First-principles data

## Al2CuPd [P-3m1]
DFT-PBE results
formation energy: -0.32 eV/atom

## RuW [P4/mmm]
DFT-PBE results
volume: 14.9 Å³/atom

## NbGeO4 [Cmmm]
DFT-PBE results
formation energy: -2.06 eV/atom

## ScLaO3 [C2/m], pressure: 12 GPa
DFT-PBE results
calculated smallest direct gap: 3.874 eV
lab value: ScLaO3 (Pnma) at ambient pressure: band gap = 6.0 eV (onset of optical conductivity)

## GaCu3N [Pm-3m], pressure: 10 GPa
DFT (r2SCAN) results
lattice constant a: 3.855 Å
density: 7.954 g/cm³
mean distance to the nearest neighbour: 2.087 Å
shortest distance from N to its first shell of neighbours: 1.927 Å
longest distance from N to its first shell of neighbours: 1.927 Å
change in volume: -6.214 %

## NbAs [I41md]
DFT-PBEsol results
remark: without LO-TO splitting
highest zone-center phonon frequency: 274 cm-1
lab value: highest zone-centre phonon = 268.2 cm⁻¹ (non-centrosymmetric body-centred tetragonal (NbAs type), single crystal, 300 K, polarized micro-Raman)

## ordered In0.5Ga0.5S0.25Se0.75 [P3m1], (0001) in-plane biaxial strain of +1.2%
HSE06@PBE results
calculated smallest direct gap: 0.977 eV

## ordered Sb2S1.5Se1.5, sheet
DFT-PBE results
lattice constant a: 3.935 Å
lattice constant b: 9.568 Å
mean distance to the nearest neighbour: 2.588 Å
height between the outermost atoms: 6.681 Å
shortest distance from Sb to its first shell of neighbours: 2.497 Å

## Cu2ZnSnS4 [I-42m]
DFT-PBE results
volume: 20.4 Å³/atom
lab value: Cu2ZnSnS4 (I-4): volume = 20.02 Å³/atom (293 K, diffraction)

## ordered Ta0.25Nb0.75P [Cc], ordered Cc structure with 38% unlike-atom pairs
DFT-PBEsol results
formation energy: -1.09 eV/atom

## TaP [P-6m2], fixed MoP cell
DFT-PBE results
lowest optical phonon at the zone centre (negative if imaginary): 409.8 cm⁻¹

## ordered Ga0.5In0.5Co3N [P4/mmm]
DFT-PBE results
net magnetic moment: 0.45 μB/atom